Formula & Space group & Case & experiment & Method & Remark & Result \\
\hline
Co-Mn-Ga compound Co2MnGa & #123 & P4/mmm-type order, 33% pairs of dissimilar atoms & Co2MnGa (L21 full Heusler (Cu2MnAl type), Fm-3m): saturation moment per atom 1.012 μB (magnetometry) & SOGGA & doubtful: the result may owe much to the strain of another method's geometry & magnetic moment 1.09 μB/atom \\
Co-Cu compound CoCu3 & #221 & AFM ↑↑↓↓ & - & DFT (PBEsol) & - & average distance from each atom to its closest neighbor 2.505 angstrom \\
lithium mercury thallium selenide LiHg2TlSe4 & #121 & - & - & DFT (PBEsol) & - & volumetric mass density 6.908 g/cm3; average distance from each atom to its closest neighbor 2.578 angstrom; a-axis lattice constant 6.067 angstrom; cell parameter along the c axis 12.13 angstrom; average of the 4 shortest interatomic distances from the Se site 2.628 angstrom \\
germanium(IV) bromide & #15 & 8 GPa & - & r2SCAN meta-GGA & - & directional harmonic mean hole mass ⟨1/mh*⟩⁻¹ 0.637 mₑ \\
NaGaAsH & #186 & - & - & HSE06 hybrid DFT & - & computed minimum direct band gap 2.146 eV \\
Ti4MoGeSi2 & #44 & (001) biaxial strain, ε = +2.4% & - & OFR2 & - & computed energy gap 0.00 eV \\
Mn-Co-Cu-Pt compound MnCo2Cu4Pt & #42 & - & - & r2SCAN meta-GGA & - & mean density of states in a window of roughly ±0.2 eV centred on EF 0.499 states/eV per atom; spin polarization near EF -38.22 %; maximum site-projected spin moment 3.875 μ_B \\
BF2 & #136 & - & - & DFT-LDA & doubtful: it includes the strain energy of another functional's geometry & ΔE relative to P21/c 1136 meV per atom \\
AgBC4PN3 & #160 & - & - & r2SCAN meta-GGA & - & atomic volume 20.3 A^3/atom \\
Zr-Au-Al-Ga compound Zr2Au2Al3Ga & #69 & - & - & PET-MAD-S 1.6 (machine-learned potential) & - & ΔEf -0.59 eV atom⁻¹ \\
In2Ga2AlSb5 & C2221 & +1% biaxial strain in the (001) plane & - & r2SCAN meta-GGA & - & longest Al–X distance (X = first-shell neighbor) 2.689 angstrom \\
Nb-Mo-Al compound Nb2MoAl12 & #8 & - & - & PET-OMat-S (machine-learned potential) & - & atomic volume 16.8 A^3/atom \\
TaNbI6Br2 & #5 & - & - & HSE06+D3 & - & computed minimum direct band gap 0.980 eV \\
Zr4SeS5Te2 & #1 & - & - & HSE06+D3(BJ) & - & computed minimum direct band gap 0.424 eV \\
La-Co-In compound LaCoIn6 & #123 & - & - & HSE03 & - & bulk elastic modulus 65 GPa \\
barium calcium yttrium oxide BaCaY2O8 & #8 & - & - & DFT-LDA & doubtful: it includes the strain energy of another functional's geometry & ΔEf -2.87 eV atom⁻¹ \\
Re-Fe-Pt-Co compound Re4Fe2PtCo3 & #99 & - & - & DFT (PBEsol) & doubtful & mean density of states in a window of roughly ±0.2 eV centred on EF 1.214 states/eV per atom; spin polarization near EF 19.80 %; maximum site-projected spin moment 1.998 μ_B \\
Fe-Pt-Pd-Ni compound FePtPdNi & #25 & (100) biaxial strain, ε = -1.2% & - & DFT (PBEsol) & - & a-axis lattice constant 3.821 angstrom; b-axis lattice constant 3.729 angstrom; cell parameter along the c axis 10.90 angstrom; volumetric mass density 13.35 g/cm3; average distance from each atom to its closest neighbor 2.571 angstrom; shortest center-to-vertex distance in the Ni coordination polyhedron 2.517 angstrom \\
Hg-Cu compound HgCu5 & #123 & - & - & DFT (PBEsol) & - & ΔEf 0.07 eV atom⁻¹ \\
titanium molybdenum nitride Ti2MoN3 & #71 & 12 GPa & - & PET-OMat-S (machine-learned potential) & - & atomic volume 9.4 A^3/atom \\
polar orthorhombic zirconium oxide & - & shear strain of +1.5% between the [010] and [100] directions & - & r2SCAN meta-GGA & doubtful & CBM effective mass 1.91 mₑ \\
UIr2Si2 & P4/nmm & - & - & DFT (PBEsol) & not the ground state & ΔEf -0.77 eV atom⁻¹ \\
In3Ga2BSb6 & #156 & - & - & r²SCAN0 & doubtful: the run may have ended in a false, metastable or unconverged electronic or spin state & computed energy gap 0.53 eV \\
Pu-In compound PuIn3 & #221 & - & - & DFT-LDA & - & atomic volume 23.0 A^3/atom \\
uranium copper silicide UCu2Si2 & #139 & - & volume 15.75 Å³/atom (diffraction) & PET-OMat-S (machine-learned potential) & - & atomic volume 15.6 A^3/atom \\
PbTi2GeO6 & #225 & 8 GPa & - & DFT (PBEsol) & - & atomic volume 11.3 A^3/atom \\
Nb-Mo compound Nb3Mo13 & #38 & - & - & r2SCAN meta-GGA & - & volumetric mass density 9.890 g/cm3; average distance from each atom to its closest neighbor 2.734 angstrom; a-axis lattice constant 6.349 angstrom; b-axis lattice constant 8.979 angstrom; cell parameter along the c axis 8.989 angstrom; average of the 14 shortest interatomic distances from the Nb site 2.943 angstrom \\
Ba6NiZn & P-31c & - & - & PET-OMat-S (machine-learned potential) & - & atomic volume 51.6 A^3/atom \\
Mn-Co-Pt compound MnCo4Pt & #10 & - & - & SevenNet-0 (machine-learned potential) & - & lowest ω_opt(Γ) (< 0 if imaginary) 60.66 cm⁻¹ \\
Mn5HgSe3Te3 & #156 & - & - & SevenNet-l3i5 (machine-learned potential) & - & C44 9.01 GPa; ν (Hill average) 0.386; vL (polycrystal) 3.176 km s⁻¹; shear sound speed (polycrystalline) 1.370 km s⁻¹; Debye temperature from elastic wave velocities 148.6 K \\
PbSnCd2Se4 & R3m & on the lattice of PbSnZn2Se4 & - & DFT-LDA & - & computed energy gap 0.00 eV \\
Ag-Cu compound Ag9Cu & #83 & (100) biaxial strain, ε = -1.5% & - & EAM (force field) & - & strain energy per atom 2.689 meV per atom; avg. in-plane stress (+ = tension) -1.789 GPa \\